Calculated properties

Li2Sr2Al(PO4)3 [P21/c]
functional: DFT-HSE06
computed band gap: 7.42 eV

yttrium silver tin selenide (Y3Ag3SnSe8) [R-3m, No. 166]
functional: DFT-HSE06
computed band gap: 0.42 eV

intermetallic MoFeNiRh [I-4m2, No. 119]
functional: DFT-r2SCAN
computed band gap: 0.00 eV

RbBiTeSe [R3m, No. 160]
functional: r2SCAN+rVV10
computed band gap: 1.44 eV

silver titanium fluoride (Ag2TiF8) [P-3m1, No. 164]
functional: DFT-HSE06
computed band gap: 2.71 eV

rubidium lithium lead chloride (RbLiPbCl4) [P2_1/m, No. 11]
functional: DFT-HSE06
computed band gap: 4.98 eV

SnSe2 [I-42d]
functional: DFT-HSE06
computed band gap: 2.00 eV
expt.: SnSe2 (P-3m1): band gap = 1.2 eV (300 K, optical absorption)

lithium yttrium iodide (LiYI3) [P2_1/m, No. 11]
functional: DFT-HSE06
computed band gap: 0.89 eV